DFT results

- YbPt5 (Cm), +2% biaxial strain in the (001) plane: DFT-PBEsol theoretical energy gap 0.00 eV
- V4CdO10 (Amm2), uniaxial [001] strain of +0.75%: DFT-r2SCAN theoretical energy gap 0.00 eV
- LaPtSn2 (P2_1/m): WC theoretical energy gap 0.00 eV
- C7H10NO5P (P-1): HSE06+D3(BJ) theoretical energy gap 4.64 eV
- Co8Fe4AlSi3 (Pm-3m), +1.5% biaxial strain in the (001) plane: DFT-r2SCAN theoretical energy gap 0.00 eV
- SnGe5SeTe5 (Pm): GW (G₀W₀@r2SCAN) theoretical energy gap 0.60 eV
- CdHg2S2Se (R3m), -1.5% biaxial strain in the (0001) plane: HSE12s theoretical energy gap 0.73 eV
- SmGd2AlN (P4/mmm): LDA (VWN) theoretical energy gap 0.00 eV
- NaLa2TaO6 (P2_1/c): M06-HF theoretical energy gap 12.69 eV
- NbSnPtS6 (P3m1), +2.25% shear deformation between [1-100] and [11-20]: DFT-HSE06 theoretical energy gap 0.00 eV
- ilmenite-type CuVO3 (R-3), uniaxial [0001] strain of +3%: BLYP theoretical energy gap 0.76 eV
- Li9NS3 (Pm-3m): WC theoretical energy gap 2.38 eV
- C5H10CdN4O4S2 (P212121): mTASK theoretical energy gap 5.50 eV
- Ti3ZnN2 (P63/mmc): optB88-vdW theoretical energy gap 0.00 eV
- Fe3GaCd2 (P4/mmm), constrained to the Fe3GaAl2 lattice: DFT-HSE06 theoretical energy gap 0.00 eV
- K2TeO4 (I4/mmm): DFT-r2SCAN theoretical energy gap 1.88 eV
- TaNbSe (P4mm), P4mm-type order, 27% pairs of dissimilar atoms: r2SCAN+D3(BJ)+SOC theoretical energy gap 0.00 eV
- Cs2SnO2 (P-1): optB88-vdW theoretical energy gap 1.57 eV
- Al3Te2Se2 (C2/m), +1.5% biaxial strain parallel to (100): WC theoretical energy gap 0.00 eV
- Ge2S3H2 (R-3), +1.5% (0001) biaxial strain, out-of-plane dimension fixed: BEEF-vdW theoretical energy gap 2.61 eV
- V2MoO8 (Cmm2): DFT-HSE06 theoretical energy gap 2.06 eV
- VNiAs (Pnma), uniaxial [100] strain of +3%: DFT-r2SCAN theoretical energy gap 0.00 eV
- CsCu2P (I4_1/amd): DFT-HSE06 theoretical energy gap 1.71 eV
- YPO4 (I41/amd): DFT-HSE06 theoretical energy gap 0.00 eV; vs expt.: optical gap = 8.55 eV (powder, 7 K, exciton peak in VUV luminescence excitation spectrum)
- Ga2B2P3Sb (R3m), +3% biaxial strain parallel to (0001): DFT-HSE06 theoretical energy gap 0.99 eV
- SrCaZn2Cl8 (I-4): DFT-HSE06 theoretical energy gap 5.96 eV
- USnO4 (I4_1/amd): DFT-r2SCAN (remark: doubtful: the gap is so narrow that the bands may be crossed or inverted) theoretical energy gap 0.12 eV
- Fe5CoNi2 (I4/mmm), +2% biaxial strain parallel to (001): DFT-r2SCAN theoretical energy gap 0.00 eV
- Al5Ga3N8 (C222), uniaxial ε_[100] = +1.5%, ε_⊥ = 0: DD-r2SCANH theoretical energy gap 4.17 eV
- Ru3Mo2C2N3 (R3m), 16 GPa: DFT-r2SCAN theoretical energy gap 0.00 eV
- Ba2InSnP (P2_1/m), constrained to the Ba2GaSnP lattice: DFT-PBEsol theoretical energy gap 0.00 eV
- Zr2Nb2CN (P3m1), constrained to the Ta2Nb2CN lattice: r2SCAN+rVV10 theoretical energy gap 0.00 eV